Computed values

Crystal	Symmetry	Case	Method	Remark	Result	lab value
PbSiGe6	I-4	+3% biaxial strain in the (001) plane	PET-OMAD-S (machine-learned potential)	-	minimum optical phonon frequency ω_min at the Γ point (imaginary modes negative) 54.99 cm⁻¹	-
tetragonal Ga1 I4 Li3	I4/mmm	-	PBEsol	-	enthalpy of formation -1.12 eV/atom	-
cubic As1 Pt1 Sc1	F-43m	-	WC	-	G_VRH 47.23 GPa; VRH-averaged elastic modulus E 126.3 GPa; C11 172.8 GPa; C12 106.9 GPa; C44 60.12 GPa; Poisson's ratio from the Hill-averaged bulk and shear moduli 0.337	-
trigonal Ba1 Ge1 Ir1 O6	P312	-	MACE-MPA-0 (machine-learned potential)	not the ground state	mean atomic volume 15.3 Å^3/atom	-
HfPdNi2Ge2	P4mm	+2% biaxial strain in the (001) plane	PET-OMat-S (machine-learned potential)	-	mean atomic volume 15.2 Å^3/atom	-
rhombohedral ordered K3AuSe1.5S0.5	R3	-	r²SCAN+D3(BJ)-ATM	-	mean high-frequency relative permittivity 3.491; orientationally averaged refractive index in the long-wavelength limit 1.868; Δn (n_e − n_o) 0.360	-
tetragonal Ag1 Al1 Ga2 Gd1	I-4m2	-	PET-OMat-S (machine-learned potential)	-	G_VRH 43.14 GPa; VRH-averaged elastic modulus E 108.8 GPa; C11 122.3 GPa; C12 40.85 GPa; C13 55.31 GPa; C33 139.0 GPa	-
cubic Al1 La3 O1	Pm-3m	[110]–[001] shear strain: +1.12%	HSE06	without LO-TO splitting	maximum zone-center phonon frequency (no LO-TO splitting) 360 cm⁻¹	-
orthorhombic ordered In0.25Al0.75P0.5Sb0.5	Cmm2	-	PET-OMAD-S (machine-learned potential)	-	G_VRH 28.84 GPa; VRH-averaged elastic modulus E 74.72 GPa; Poisson's ratio from the Hill-averaged bulk and shear moduli 0.296; theoretical Vickers hardness (H_v, empirical model) 4.354 GPa; longitudinal acoustic velocity (polycrystalline average) 4.948 km s⁻¹; polycrystalline shear wave velocity 2.665 km s⁻¹	-
rhombohedral ordered Sc0.2Ga0.4Al0.4N	R3m	-	AM05	-	electron effective mass m* 0.24 mₑ	-
tetragonal Ge7 Pb1	I-42m	-	r2SCAN	-	enthalpy of formation 0.09 eV/atom	-
tetragonal Cr4 Ir1 Rh3	I4/mmm	-	PET-OMat-S (machine-learned potential)	-	G_VRH 130.9 GPa; VRH-averaged elastic modulus E 312.1 GPa; max. Γ phonon freq. (computed cell) 254.3 cm⁻¹; Poisson's ratio from the Hill-averaged bulk and shear moduli 0.192; longitudinal acoustic velocity (polycrystalline average) 5.492 km s⁻¹; polycrystalline shear wave velocity 3.390 km s⁻¹	-
rhombohedral As3 B4 Ga1 Sb2	R3m	-	r2SCAN	-	enthalpy of formation 0.17 eV/atom	-
Au3Si	P63/mmc	-	r2SCAN	-	mean density of states in a window of roughly ±0.2 eV centred on E_F 0.263 states/eV per atom	-
tetragonal Rh5 Ru1	P4/mmm	-	rSCAN	-	mean atomic volume 13.7 Å^3/atom	-
Zn6SSe2Te3	Pm	-	r²SCAN+D4	-	electron effective mass m* 0.14 mₑ	-
Lu2YBiO6	R3	-	DSH	-	calculated smallest valence-to-conduction band gap at the same k-point 5.055 eV	-
SiC	Pmm2	-	r2SCAN	without LO-TO splitting	maximum zone-center phonon frequency (no LO-TO splitting) 887 cm⁻¹	SiC (3C (zinc blende), F-43m): highest zone-centre phonon = 797.5 cm⁻¹ (292 K, FTIR reflectance)
SrAg2SiSe4	I-42m	-	r2SCAN	-	mean atomic volume 25.1 Å^3/atom	-
tetragonal C1 In2 Ru2 Y1	P4/mmm	-	HSE06	-	enthalpy of formation -0.22 eV/atom	-
Au3Ag2	C2/m	-	HSE06	-	calculated E_g 0.00 eV	-
hexagonal Ba1 Ir1	P63/mmc	-	WC	-	mean density of states in a window of roughly ±0.2 eV centred on E_F 0.422 states/eV per atom; average v_F 6.858 10⁵ m/s	-
Ir2Si	Fm-3m	-	r2SCAN	-	mean density of states in a window of roughly ±0.2 eV centred on E_F 0.787 states/eV per atom; average v_F 6.747 10⁵ m/s; G_VRH 72.88 GPa; VRH-averaged elastic modulus E 201.0 GPa; C11 484.6 GPa; C12 172.7 GPa	-
CsKAg2ZrS4	P2	+2.4% biaxial strain in the (010) plane, other dimensions held	HSE06	-	calculated E_g 2.80 eV	-